Simulation summary

formula; symmetry; system; functional; calculated minimum vertical band gap [eV]; expt.
(0 1 0)-oriented Ga3NPSb surface; Cm, No. 8; t_film = 5.6 Å; HSE06 hybrid DFT; 1.416; -
SnAu2F8; P-1, No. 2; sheet, 2L; DFT-LDA; 1.410; -
GaTaO4; Pnc2; (010) surface, 11.6 Å film; HSE06 hybrid DFT; 4.910; -
(0 1 0)-oriented Si surface; P21/m, No. 11; H-capped slab of thickness 3.8 Å; N12-SX; 3.869; bulk Si (phase not stated): smallest direct gap 3.4 eV (4.2 K, at Γ point)
Y3Sc2AlN6; C2/m; (010) surface, 14.7 Å film; DFT-LDA; 0.437; -
FrLuS2; R-3m; (11-20) surface, 9.9 Å film; HSE06 hybrid DFT; 2.847; -
Sb3AsS6; Pmc21, No. 26; sheet, 1 ML; rev-vdW-DF2; 1.111; -
(11-20)-oriented CdGeTeO6 surface; P312, No. 149; t_film = 10.1 Å; r2SCAN meta-GGA; 1.373; -
Cd4HgS5; Imm2, No. 44; -; GGA-PBEsol; 0.589; -
C; Fd-3m; (111) surface, 4.1 Å film, hydrogen-capped; SCC-DFTB+LJ (tight binding); 8.218; bulk C (Fd-3m): smallest direct gap 7.3 eV (ultraviolet reflectance with Kramers-Kronig analysis)
InP; P42/mnm; (100) surface, 17.9 Å film; HSE12s; 1.783; bulk InP (F-43m): band gap 1.35 eV (300 K)
SrTeO4; P2/c, No. 13; -; HSE06 hybrid DFT; 3.900; -